{"compound": "AlIn4As3Sb2", "space_group": "Cm", "method": "PBE+D3(BJ)", "remark": "doubtful: it includes the strain energy of another functional's geometry", "formation energy [eV/atom]": -0.14}
{"compound": "Zn3As2P4", "space_group": "P-43m", "method": "DFT (PBEsol)", "remark": "doubtful: it includes the strain energy of another functional's geometry", "formation energy [eV/atom]": 0.19}
{"compound": "BaNCSCl", "space_group": "P21/m", "method": "rev-vdW-DF2", "formation energy [eV/atom]": -1.26}
{"compound": "In4Ga2TeSe5", "space_group": "Cm", "method": "PET-OMat-S+D3(BJ) (machine-learned potential)", "formation energy [eV/atom]": -0.45}
{"compound": "lithium metaantimonate (LiSbO3)", "space_group": "R-3", "method": "vdW-DF-cx", "formation energy [eV/atom]": -1.66}
{"compound": "pyrite FeS2", "space_group": "Pa-3", "method": "DFT-LDA", "remark": "doubtful: it includes the strain energy of another functional's geometry", "formation energy [eV/atom]": -0.90, "measured": "formation enthalpy = -178.2 kJ/mol"}
{"compound": "Pd4Si3Ge", "space_group": "Pm", "method": "WC", "formation energy [eV/atom]": -0.56}
{"compound": "MgGePAs", "space_group": "R3m", "method": "AM05", "remark": "doubtful: it includes the strain energy of another functional's geometry", "formation energy [eV/atom]": -0.06}
{"compound": "ScNbS2Se2", "space_group": "C2/m", "system": "ultrathin sheet, 1-layer slab", "method": "DFT-LDA", "remark": "doubtful: it includes the strain energy of another functional's geometry", "formation energy [eV/atom]": -1.20}
{"compound": "vanadium(III) nitride (VN)", "space_group": "F-43m", "method": "MACE-MPA-0 (machine-learned potential)", "formation energy [eV/atom]": -0.92, "measured": "VN (face centred cubic, Fm-3m): formation enthalpy = -218 kJ/mol, or -1.13 eV/atom"}
{"compound": "hexagonal trisodium antimonide", "space_group": "P63/mmc", "method": "DFT (PBEsol)", "formation energy [eV/atom]": -0.42, "measured": "formation enthalpy = -200 kJ/mol (298 K, thermochemical tables)"}
{"compound": "Pt3S2Se4", "space_group": "C2/m", "method": "DFT (PBEsol)", "formation energy [eV/atom]": -0.41}
{"compound": "ThCr2Si2-type BaNi2As2", "method": "DFT (PBEsol)", "formation energy [eV/atom]": -0.68}
{"compound": "YZrRu2Cu2", "space_group": "P3m1", "method": "r2SCAN meta-GGA", "remark": "doubtful: it includes the strain energy of another functional's geometry", "formation energy [eV/atom]": -0.25}
{"compound": "wurtzite zinc telluride", "space_group": "P63mc", "method": "AM05", "remark": "doubtful: it includes the strain energy of another functional's geometry", "formation energy [eV/atom]": -0.39, "measured": "ZnTe (cubic, F-43m): formation enthalpy = -120 kJ/mol"}
{"compound": "tantalum disulphide (TaS2)", "space_group": "R-3m", "method": "MACE-MPA-0 (machine-learned potential)", "remark": "doubtful: it includes the strain energy of another functional's geometry", "formation energy [eV/atom]": -1.02, "measured": "TaS2 (hexagonal): formation enthalpy = -354 kJ/mol, or -1.223 eV/atom (298 K)"}